Calculated properties

Task: estimate the PET-OMat-S+D3(BJ) (machine-learned potential) result for Be4SO7 (space group F-43m) (remark: without LO-TO splitting).
Answer: ω_max(Γ) 1131 1/cm

Task: estimate the PET-OMat-S (machine-learned potential) result for KCuC2 (space group P4_2/mmc) (remark: without LO-TO splitting).
Answer: ω_max(Γ) 1979 1/cm
Experiment gives it a highest zone-centre phonon of 1959 cm⁻¹ (powder, Raman).

Q: What does PET-OMAD-S (machine-learned potential) give for RbKMgH4 (space group I4mm) (remark: without LO-TO splitting)?
A: The ω_max(Γ) is 1152 1/cm.

Q: What does DFT (r2SCAN) give for zinc-blende ZnTe (external pressure of 4 GPa) (remark: without LO-TO splitting)?
A: The ω_max(Γ) is 198 1/cm.
When ZnTe (F-43m) at ambient pressure is measured, the highest zone-centre phonon is 176.8 cm⁻¹ (inelastic neutron scattering at room temperature).

Q: What does r2SCAN+D3(BJ) give for HfSiO4 (space group I41/amd) (+3% biaxial strain in the (001) plane) (remark: without LO-TO splitting)?
A: The ω_max(Γ) is 999 1/cm.
When unstrained HfSiO4 (I41/amd) is measured, the highest zone-centre phonon is 1022 cm⁻¹ (powder, Raman spectroscopy).

Q: What does EAM (force field) give for FeNi4 (space group Immm) (-1.5% biaxial strain parallel to (100)) (remark: without LO-TO splitting)?
A: The ω_max(Γ) is 453 1/cm.

Q: What does PET-OMat-S (machine-learned potential) give for NbFePtPd (space group I-4m2) (in the VFePtPd lattice) (remark: without LO-TO splitting)?
A: The ω_max(Γ) is 234 1/cm.

Task: estimate the DFT-PBEsol result for LaGe5 (space group Immm) (+0.75% biaxial strain parallel to (100)) (remark: without LO-TO splitting).
Answer: ω_max(Γ) 210 1/cm